CdSiF₆ (space group R3̄) (+1% biaxial strain in the (10-10) plane) was studied in HSE06, where its lowest optical phonon at the zone centre (negative if imaginary) equals 82.60 cm⁻¹. Within PET-OMat-S (machine-learned potential), ScPd₂Ag (space group P4/mmm) is found to have a lowest optical phonon at the zone centre (negative if imaginary) of 118.2 cm⁻¹. PbGe₇ (space group P4̄m2) was studied in r2SCAN, where its lowest optical phonon at the zone centre (negative if imaginary) equals 39.29 cm⁻¹. Within MACE-MPA-0 (machine-learned potential), Ni₆Ga₄AlSn (space group I4/mmm) is found to have a lowest optical phonon at the zone centre (negative if imaginary) of 63.22 cm⁻¹. wolframite-type MgMoO₄ (space group P2/c) (at 2 GPa) was studied in r2SCAN+D3(BJ), where its lowest optical phonon at the zone centre (negative if imaginary) equals 119.8 cm⁻¹, its mean electronic relative permittivity equals 4.534 and its long-wavelength refractive index (mean over directions) equals 2.129. Experimentally, MgMoO4 (C2/m) at ambient pressure has a refractive index of 1.84 (powder, at 589 nm, greatest principal value, grain immersion in white light). Within PBEsol, Nb2AlC MAX phase (space group P63/mmc) is found to have a lowest optical phonon at the zone centre (negative if imaginary) of 84.43 cm⁻¹. Within PBEsol, Lu₂Se₃ (space group P3̄m1) is found to have a lowest optical phonon at the zone centre (negative if imaginary) of 42.73 cm⁻¹, a mean electronic relative permittivity of 7.177, a long-wavelength refractive index (mean over directions) of 2.679 and a birefringence (extraordinary less ordinary index) of -0.538. HfNb₂TiN₂ (space group Pm) was studied in SevenNet-l3i5 (machine-learned potential), where its lowest optical phonon at the zone centre (negative if imaginary) equals 102.0 cm⁻¹.